Calculated properties

Q: What does PBE give for rhombohedral SnAl2MgO6 (#155)?
A: The average volume per atom is 9.8 Å^3/atom.

Q: What does PBE give for rhombohedral In2NP (#160)?
A: The average volume per atom is 21.0 Å^3/atom.

Q: What does PBEsol give for ScInO3 (R32) (+1% biaxial strain in the (0001) plane)?
A: The average electron effective mass is 0.34 m_0.

Q: What does r2SCAN give for monoclinic InAg (#6) (ε_biax = +0.8% in the (001) plane)?
A: The distance from In to its farthest first-shell neighbor is 4.002 Å and the relative change in the (001) interplanar spacing is -1.126 %.

Task: estimate the HSE06 result for rhombohedral Al2BiScO6 (#146).
Answer: computed minimum direct band gap 4.337 eV

In experiments on PbTiO3 (P4mm), the volume is 12.67 Å³/atom (158 K, diffraction).
Task: estimate the r2SCAN result for tetragonal lead(II) titanate.
Answer: average volume per atom 13.2 Å^3/atom

Q: What does r2SCAN give for orthorhombic NiPdCoFe (#47)?
A: The electronic DOS in a window of about ±0.2 eV centered on the Fermi energy is 0.441 states/eV per atom, the ⟨v_F⟩ is 4.819 10⁵ m/s, the spin polarisation of the electronic states near the Fermi level is -37.27 % and the maximum spin magnetic moment on a single atom is 3.109 Bohr magnetons.

Task: estimate the WC result for cubic Co3Mn5 (#229) (remark: doubtful: it includes the strain energy of another functional's geometry).
Answer: formation enthalpy 0.04 eV atom⁻¹

Q: What does PET-MAD-S 1.6 (machine-learned potential) give for hexagonal TiHfN2 (#187)?
A: The arithmetic mean of the Voigt and Reuss shear moduli is 188.4 GPa, the VRH Young's modulus is 445.6 GPa, the elastic tensor component C11 is 510.0 GPa, the elastic tensor component C12 is 103.8 GPa, the elastic tensor component C13 is 76.34 GPa and the elastic tensor component C33 is 573.6 GPa.

Task: estimate the r2SCAN result for cubic TiHfLaKO6 (#216) (pressurized to 6 GPa).
Answer: lattice constant a 7.919 Å, ρ_calc 6.693 g/cm³, ⟨d_NN⟩ 2.115 Å, distance from potassium to the closest atom in its first coordination shell 2.800 Å, distance from K to its farthest first-shell neighbor 2.800 Å and ΔV/V_0 -2.908 %

Task: estimate the PBE result for Ti3Mo3C2N4 (P-3m1) (on the lattice of Hf3Mo3C2N4).
Answer: computed band gap 0.00 eV

Task: estimate the PBE result for monoclinic Ni2FeB3 (#12) (+2.25% shear, axes [100] and [010]).
Answer: electronic DOS in a window of about ±0.4 eV centered on the Fermi energy 0.450 states/eV per atom, spin polarisation of the electronic states near the Fermi level -16.87 %, maximum spin magnetic moment on a single atom 0.745 Bohr magnetons, energy relative to the unstrained structure 1.901 meV atom⁻¹ and shear stress τ 3.373 GPa